tetragonal MgCuZn$_2$Se$_4$ (I$\bar{4}$2m), -1% uniaxial strain along [100] / AM05 (remark: doubtful: the average over energy may be far from the value at the Fermi level itself, and can even change the other way) / electronic DOS in a window of about ±0.2 eV centered on the Fermi energy 0.640 states/eV per atom
Ni3AuIn2 (P6/mmm), -1.6% biaxial strain in the (0001) plane / PET-OMat-S (machine-learned potential) / strain energy 6.327 meV per atom / avg. in-plane stress (+ = tension) -3.881 GPa
monoclinic Sc$_8$Au$_6$CdIn (C2/m) / r2SCAN / electronic DOS in a window of about ±0.4 eV centered on the Fermi energy 0.727 states/eV per atom
CoCuAl (I4mm), +0.75% uniaxial strain along [100] / r2SCAN / c-axis lattice parameter 8.568 angstrom / density ρ 7.142 g cm⁻³ / average nearest-neighbor distance 2.434 angstrom / minimum first-shell coordination distance d$_{min}$ of Cu 2.486 angstrom / largest Cu–ligand distance in the first coordination shell 2.860 angstrom
tetragonal MnB (manganese monoboride) (I4$_1$/amd) / optPBE-vdW / volume per atom 8.4 Å³/atom; vs experimental value: MnB (Pnma): volume = 8.59 Å³/atom (300 K, diffraction)
rhombohedral MnCr$_2$SiSe$_6$ (R3), +2% biaxial strain in the (0001) plane / PBEsol / volume per atom 19.7 Å³/atom
Hf5ZrS3 (R3) / SCAN (remark: doubtful: it includes the strain energy of another functional's geometry) / heat of formation -1.13 eV/atom
monoclinic Fe$_2$Ir$_4$Pt$_3$ (C2/m) / PBEsol (remark: not the ground state) / magnetic moment per atom 0.64 Bohr magnetons per atom
tetragonal Zn$_5$In$_2$S$_8$ (I$\bar{4}$m2), -0.8% uniaxial strain along [110] / PBEsol / CBM effective mass 0.17 m0
orthorhombic LaSO (Cmce) / r2SCAN / calculated smallest direct gap 2.397 eV
NbSe2 (P63/mmc), -3% biaxial strain in the (0001) plane / rev-vdW-DF2 / electronic DOS in a window of about ±0.4 eV centered on the Fermi energy 0.596 states/eV per atom / strain energy 23.61 meV per atom / avg. in-plane stress (+ = tension) -6.042 GPa
hexagonal NbMnGa (P6$_3$/mmc) / PBEsol / volume per atom 14.4 Å³/atom
hcp elemental lithium / HSE06 / θ$_D$ from the mean sound velocity 385.9 K; vs experimental value: Debye temperature = 355 K (hcp, calorimetric, low-temperature limit)
tetragonal CdRhCo$_2$C (P4/mmm) / mBEEF / magnetic moment per atom 0.47 Bohr magnetons per atom
rhombohedral PbCdTe$_2$ (R3m) / PBEsol / volume per atom 39.6 Å³/atom
orthorhombic NbMoTe$_4$ (Amm2), -1.6% uniaxial strain along [100] / r2SCAN+rVV10 / volume per atom 26.3 Å³/atom
Ag (Im-3m), at 7.5 GPa / HSE06 / electronic DOS in a window of about ±0.2 eV centered on the Fermi energy 0.241 states/eV per atom / average electron speed at the Fermi level 16.02 10⁵ m/s
monoclinic C$_{34}$H$_{22}$S$_4$ (C2/m), at 0.5 GPa / LDA / calculated bandgap 0.83 eV
Ruddlesden-Popper Ba$_2$ZrO$_4$ (I4/mmm), +4.5% shear strain between [001] and [100] / HSE06 (remark: doubtful) / CBM effective mass 0.54 m0
tetragonal RhPtAg$_2$Al$_4$ (P4mm) / PBEsol / B$_0$ 142 GPa
Co7GeSi6 (P4/mmm) / PBEsol / electronic DOS in a window of about ±0.4 eV centered on the Fermi energy 0.651 states/eV per atom / spin polarization near E$_F$ -25.04 % / maximum local spin moment 0.522 μ_B
trigonal PtCo$_4$Pd (P3m1) / PBEsol+DMFT / highest long-lived on-site d-electron moment in the paramagnetic (PM) phase 1.164 μ_B / largest instantaneous d-shell moment m$_{inst}$ 1.751 μ_B / ratio of the quasiparticle effective mass to the band mass 2.524
hexagonal NpBr$_3$ (neptunium(III) bromide) (P6$_3$/m), +0.8% biaxial strain in the (0001) plane / PBEsol / maximum local spin moment 3.775 μ_B / strain energy 0.379 meV per atom / avg. in-plane stress (+ = tension) 0.263 GPa
orthorhombic MnOs$_6$Ga$_6$ (Immm) / PBEsol+DMFT / highest long-lived on-site d-electron moment in the paramagnetic (PM) phase 3.950 μ_B / largest instantaneous d-shell moment m$_{inst}$ 4.025 μ_B
tetragonal CrHfF$_6$ (I4/mmm) / PBEsol / reciprocal of the direction-averaged inverse hole effective mass 2.127 m0 / maximum local spin moment 3.692 μ_B / magnetocrystalline anisotropy per atom (positive favours an easy axis over an easy plane) 0.123 meV per atom / magnetocrystalline anisotropy energy per unit volume (positive values favor an easy axis) 1.164 MJ/m³ / orbital magnetic moment of the most magnetic element -0.065 μ_B
tetragonal LaLuAl$_2$O$_6$ (P4/mmm), at 12 GPa / vdW-DF2 / calculated bandgap 3.45 eV
orthorhombic La$_2$MnCuSi$_4$ (Amm2) / PBEsol / heat of formation -0.61 eV/atom
monoclinic C$_6$H$_4$Br$_2$O$_2$Te (Pc) / PBEsol+D3(BJ) / reciprocal of the direction-averaged inverse hole effective mass 2.103 m0
trigonal Cr$_3$NbHf$_2$N$_6$ (P3m1), at 5 GPa / HSEsol / maximum local spin moment 2.668 μ_B
tetragonal SrRhAg$_2$F$_8$ (I$\bar{4}$m2) / PBEsol / volume per atom 13.5 Å³/atom
cubic Co$_2$FeSi (Fm$\bar{3}$m) / HSEsol / volume per atom 10.8 Å³/atom
cubic CsAsCl$_6$ (F$\bar{4}$3m) / LDA / heat of formation -1.28 eV/atom